MgLi2Br4 in Cmmm, +2.25% shear strain between [100] and [001]
functional: MACE-MPA-0 (machine-learned potential)
remark: without LO-TO splitting
highest-frequency Γ mode without LO–TO splitting: 329 1/cm

2H-SnS2 in P-3m1, at 3 GPa
functional: r²SCAN+D3(BJ)
remark: without LO-TO splitting
highest-frequency Γ mode without LO–TO splitting: 351 1/cm
lab value: SnS2 (P-3m1) at ambient pressure: highest zone-centre phonon 339 cm⁻¹ (single crystal, room-temperature far-infrared reflectivity)

H4SnNI3 in R3, on the lattice of H4SnNBr3
functional: GAM
remark: without LO-TO splitting
highest-frequency Γ mode without LO–TO splitting: 3461 1/cm

InB3AsBi3 in Amm2
functional: DFT-r2SCAN
remark: without LO-TO splitting
highest-frequency Γ mode without LO–TO splitting: 556 1/cm

AuMoZr2 in P4/mmm
functional: MACE-MPA-0 (machine-learned potential)
remark: without LO-TO splitting
highest-frequency Γ mode without LO–TO splitting: 172 1/cm

ZrSe5 in Cmcm, -1.6% uniaxial strain along [001]
functional: optPBE-vdW
remark: without LO-TO splitting
highest-frequency Γ mode without LO–TO splitting: 289 1/cm

MgLa2Ga3 in P4/mmm
functional: DFT-HSE06
remark: without LO-TO splitting
highest-frequency Γ mode without LO–TO splitting: 213 1/cm

Nb2V in Cmmm
functional: DFT-r2SCAN
remark: without LO-TO splitting
highest-frequency Γ mode without LO–TO splitting: 237 1/cm

δ-Ni2Al3, -2% uniaxial strain along [11-20]
functional: DFT-r2SCAN
remark: without LO-TO splitting
highest-frequency Γ mode without LO–TO splitting: 391 1/cm

Al2B5N6P in R3m, -1.5% biaxial strain in the (0001) plane
functional: DFT-r2SCAN
remark: without LO-TO splitting
highest-frequency Γ mode without LO–TO splitting: 1208 1/cm

Rh4LaMg in F-43m
functional: PET-OMAD-S (machine-learned potential)
remark: without LO-TO splitting
highest-frequency Γ mode without LO–TO splitting: 268 1/cm

Rh3TaTi4 in P4/mmm, on the lattice of Ti4TaCu3
functional: DFT-r2SCAN
remark: without LO-TO splitting
highest-frequency Γ mode without LO–TO splitting: 290 1/cm

PtCsRbF6 in P312
functional: SevenNet-0 (machine-learned potential)
remark: without LO-TO splitting
highest-frequency Γ mode without LO–TO splitting: 551 1/cm

AlZn2AgS4 in I-42m, on the lattice of NaZn2AlS4
functional: DFT-PBEsol
remark: without LO-TO splitting
highest-frequency Γ mode without LO–TO splitting: 411 1/cm

PtRbO6I in P312, -1.6% biaxial strain in the (11-20) plane
functional: DFT-PBEsol
remark: without LO-TO splitting
highest-frequency Γ mode without LO–TO splitting: 651 1/cm

Zn3CdSe3Te in Pmm2, +1.2% uniaxial strain along [010]
functional: Stillinger-Weber (force field)
remark: without LO-TO splitting
highest-frequency Γ mode without LO–TO splitting: 316 1/cm